Calculated properties

Within GGA-PBEsol, intermetallic IrGa (P63/mmc) is found to have an average volume per atom of 15.5 Å3/atom. As measured, IrGa (Pm-3m) has a volume of 13.55 Å³/atom (diffraction).
intermetallic LaAg2Al2 (I4/mmm) (at 6 GPa) was studied in GGA-PBEsol, where its average volume per atom equals 19.6 Å3/atom.
MgRuO4 (Pnc2) was studied in r²SCAN, where its average volume per atom equals 10.5 Å3/atom.
CuHf4C2S (P-6m2) was studied in HSE03, where its average volume per atom equals 15.3 Å3/atom.
intermetallic LaAgSn (P63mc) was studied in GGA-PBEsol, where its average volume per atom equals 25.6 Å3/atom.
GaNaGeO4 (I-4) was studied in GGA-PBEsol, where its average volume per atom equals 14.3 Å3/atom.
Within r2SCAN+D3(BJ), HfNbSe4 (hafnium niobium selenide) (P2/m) is found to have an average volume per atom of 23.3 Å3/atom.
Within DFT-LDA, Ca3NP (P63/mmc) is found to have an average volume per atom of 19.8 Å3/atom. In the lab, Ca3NP (Pm-3m) shows a volume of 21.16 Å³/atom (diffraction).
intermetallic Hf4Au4InGa3 (P-43m) (at 2 GPa) was studied in r2SCAN+D3(BJ), where its average volume per atom equals 20.1 Å3/atom.
Within PET-OMAD-S (machine-learned potential), InAlSb2 (indium aluminum antimonide) (R3m) (-0.75% biaxial strain in the (0001) plane) is found to have an average volume per atom of 31.4 Å3/atom.
Within PET-OMat-S (machine-learned potential), Co2HfSi2 (I4/mmm) (+2% biaxial strain in the (110) plane) is found to have an average volume per atom of 13.7 Å3/atom.
Within PET-OMat-S (machine-learned potential), CuAgHgGeS4 (I-4) is found to have an average volume per atom of 22.0 Å3/atom.